{"compound": "sodium hexachloromolybdate(III)", "space_group": "P-31c, #163", "system": "Cr_Mo, 1-in-4 replacement", "method": "DD-RSH-CAM", "theoretical largest energy gap near the Fermi level [eV]": 5.744, "theoretical energy of the lowest unoccupied state relative to the highest occupied state [eV]": 5.744, "M_tot per cell [μ_B]": 12, "maximum spin magnetic moment on a single atom [μ_B]": 2.943}
{"compound": "PbCs₂Te₂", "space_group": "C2/c, #15", "system": "Ag_Pb, 1-in-6 replacement", "method": "PBEsol", "theoretical largest energy gap near the Fermi level [eV]": 1.547, "theoretical energy of the lowest unoccupied state relative to the highest occupied state [eV]": 0.000}
{"compound": "gallium(III) antimonide", "system": "Ta_Ga, doped with 3.7% tantalum", "method": "HSE06", "remark": "doubtful: the k-mesh, or the interpolation on it, may be too coarse", "theoretical largest energy gap near the Fermi level [eV]": 0.690, "theoretical energy of the lowest unoccupied state relative to the highest occupied state [eV]": 0.690, "lab value": "undoped GaSb (zincblende, F-43m): band gap 0.81 eV (4 K)"}
{"compound": "Al₂InSc₃N₆", "space_group": "Pm, #6", "system": "Ca_Sc (site 2 of 3), 1-in-12 replacement", "method": "HSE06", "theoretical largest energy gap near the Fermi level [eV]": 2.330, "theoretical energy of the lowest unoccupied state relative to the highest occupied state [eV]": 0.000}
{"compound": "Zn₃S₂Se", "space_group": "P6₃mc, #186", "method": "HSE06", "theoretical largest energy gap near the Fermi level [eV]": 2.786, "theoretical energy of the lowest unoccupied state relative to the highest occupied state [eV]": 2.786}
{"compound": "RbNiC2N2Cl", "space_group": "I4/mmm", "method": "DD-PBE0", "theoretical largest energy gap near the Fermi level [eV]": 4.184, "theoretical energy of the lowest unoccupied state relative to the highest occupied state [eV]": 4.184, "maximum spin magnetic moment on a single atom [μ_B]": 1.667}
{"compound": "HfGa₂Cd₃O₈", "space_group": "Cm, #8", "system": "V_O× (site 2 of 8), cell size N_atoms = 28", "method": "HSE12", "remark": "doubtful", "theoretical largest energy gap near the Fermi level [eV]": 1.278}
{"compound": "SnCa₆O₈", "space_group": "Fm-3m, #225", "system": "H_O (6-fold site), 1-in-16 replacement", "method": "HSE06", "theoretical largest energy gap near the Fermi level [eV]": 4.455, "theoretical energy of the lowest unoccupied state relative to the highest occupied state [eV]": 0.000}
{"compound": "InSc₂Y₃N₆", "space_group": "Cm, #8", "system": "C_N (next to 2 In, 3 Sc and 1 Y), 1-in-12 replacement", "method": "HSE06", "theoretical largest energy gap near the Fermi level [eV]": 1.165, "theoretical energy of the lowest unoccupied state relative to the highest occupied state [eV]": 0.000}
{"compound": "cubic diamond (carbon)", "method": "PBEsol+SOC", "theoretical largest energy gap near the Fermi level [eV]": 4.006, "theoretical energy of the lowest unoccupied state relative to the highest occupied state [eV]": 4.006, "lab value": "band gap 5.6 eV (diamond, 300 K)"}
{"compound": "Al₂AsSb", "space_group": "I-42d, #122", "method": "LDA", "theoretical largest energy gap near the Fermi level [eV]": 1.181, "theoretical energy of the lowest unoccupied state relative to the highest occupied state [eV]": 1.181}
{"compound": "Rb2IrO2F4", "space_group": "C2/m", "method": "HSE06", "remark": "doubtful", "theoretical largest energy gap near the Fermi level [eV]": 1.677}
{"compound": "NaScIn2Cl6", "space_group": "R3", "system": "neutral In interstitial, 30-atom cell", "method": "PBEsol", "theoretical largest energy gap near the Fermi level [eV]": 1.347, "theoretical energy of the lowest unoccupied state relative to the highest occupied state [eV]": 0.000}
{"compound": "ZnCd₂MgS₄", "space_group": "I-4, #82", "system": "Zn_Mg×, cell size N_atoms = 32", "method": "RS-DDH", "theoretical largest energy gap near the Fermi level [eV]": 2.977, "theoretical energy of the lowest unoccupied state relative to the highest occupied state [eV]": 2.977}
{"compound": "Al₃GaSc₂N₆", "space_group": "P4mm, #99", "system": "Co_Al (site 3 of 3), 1-in-12 replacement", "method": "HSE06", "theoretical largest energy gap near the Fermi level [eV]": 1.875, "theoretical energy of the lowest unoccupied state relative to the highest occupied state [eV]": 1.875}
{"compound": "ScMnF5", "space_group": "C2/c", "system": "neutral F interstitial, 28-atom cell", "method": "DD-RSH-CAM", "remark": "doubtful", "theoretical largest energy gap near the Fermi level [eV]": 3.604}